Within r2SCAN+rVV10, Ga$_2$O$_9$Sn$_3$ (space group R-3c, #167) (non-spin-polarized) is found to have a volume of 11.0 Å3/atom. Within DFT-r2SCAN, BaCa$_2$O$_3$ (space group Cmcm, #63) is found to have a volume of 17.4 Å3/atom. Within DFT-r2SCAN, Ag$_3$Al$_2$La$_3$ (space group Cmcm, #63) is found to have a volume of 25.5 Å3/atom. RbSmGaH7 (space group P-1) was studied in DFT-r2SCAN, where its volume equals 16.3 Å3/atom. Within DFT-r2SCAN, BCoMo (space group Pnma, #62) is found to have a volume of 10.1 Å3/atom. Experiment gives it a volume of 10.39 Å³/atom (diffraction). Within r2SCAN+U, O$_6$OsRuTi (space group P4$_2$nm, #102) is found to have a volume of 10.7 Å3/atom. Within r2SCAN+rVV10, IrO$_3$ (space group Cmcm, #63) is found to have a volume of 11.8 Å3/atom. Within DFT-r2SCAN, Cl$_7$TlYbZn (space group P-1, #2) is found to have a volume of 29.6 Å3/atom. Y3Si5ON9 (space group Pbcm) was studied in r2SCANh, where its volume equals 11.8 Å3/atom. As measured, Y3Si5ON9 (Pbcm) has a volume of 11.82 Å³/atom (150 K, diffraction). FeMnSi$_5$ (space group Cmmm, #65) was studied in DFT-r2SCAN, where its volume equals 13.1 Å3/atom. BeN$_2$Th (space group I-42d, #122) was studied in DFT-r2SCAN, where its volume equals 12.0 Å3/atom. Cu$_3$O$_4$Zr (space group P-1, #2) was studied in DFT-r2SCAN, where its volume equals 11.0 Å3/atom. Within optB88-vdW, Nb$_2$S$_2$Se (space group P2$_1$/c, #14) is found to have a volume of 19.0 Å3/atom. CuHg2Si2F13 (space group P-1) (no spin) was studied in DFT-r2SCAN, where its volume equals 14.8 Å3/atom. Within DFT-r2SCAN, In$_5$S$_{12}$Y$_3$ (space group P2/c, #13) is found to have a volume of 27.5 Å3/atom. CaMoO3 (space group Pnma) was studied in DFT-HSE06, where its volume equals 11.8 Å3/atom. As measured, it has a volume of 11.84 Å³/atom (diffraction). Within DFT-r2SCAN, CaNdNi$_6$ (space group R-3m, #166) is found to have a volume of 14.5 Å3/atom. Within DFT-r2SCAN, B$_2$O$_2$S (space group P-1, #2) is found to have a volume of 14.8 Å3/atom. Within r2SCAN+rVV10, NO$_7$Ta$_2$ (space group P-1, #2) is found to have a volume of 12.3 Å3/atom. AlCu$_2$O$_4$Sc (space group P3, #143) was studied in DFT-r2SCAN, where its volume equals 11.3 Å3/atom. BaPt$_5$Sr$_3$ (space group Cmc2$_1$, #36) was studied in DFT-r2SCAN, where its volume equals 25.7 Å3/atom. Within DFT-r2SCAN, BeRe$_2$Si$_3$ (space group Amm2, #38) is found to have a volume of 12.3 Å3/atom. Within DFT-r2SCAN, CuNi$_4$Pd$_3$ (space group P4mm, #99) is found to have a volume of 12.4 Å3/atom. ordered Ta$_{0.5}$Nb$_{0.5}$Sb (space group Imm2, #44) was studied in r2SCAN+rVV10, where its volume equals 21.0 Å3/atom. Within r2SCAN+rVV10, BGaO$_6$Sn$_2$ (space group P2$_1$/c, #14) is found to have a volume of 11.9 Å3/atom. Within r2SCAN+rVV10, CoIr$_2$S$_5$ (space group P-1, #2) is found to have a volume of 15.7 Å3/atom. Sb$_2$Sn$_3$Zn (space group I-4m2, #119) was studied in r2SCAN+rVV10, where its volume equals 32.3 Å3/atom. Within DFT-r2SCAN, H$_{10}$Mg$_2$Y$_7$ (space group I4/mmm, #139) is found to have a volume of 15.2 Å3/atom. Within DFT-r2SCAN, Ti2Co2NiCuZnIn (space group P4/nmm) is found to have a volume of 13.4 Å3/atom. Within DFT-r2SCAN, Mg5B4 (space group P-6m2) is found to have a volume of 13.7 Å3/atom. Co$_2$GeLa$_2$Si (space group P4mm, #99) was studied in DFT-r2SCAN, where its volume equals 20.5 Å3/atom. Within DFT-r2SCAN, BaGe$_2$P$_2$ (space group P4$_2$mc, #105) is found to have a volume of 25.1 Å3/atom. Measurements on it find a volume of 24.66 Å³/atom (diffraction).